LiPr2IrO6 (P21/c): theory against experiment

Volume. Calculations give 12.53 Å³/atom with DFT (PBE) and 12.17 Å³/atom with r2SCAN meta-GGA. Measurements give 12.08 Å³/atom (diffraction).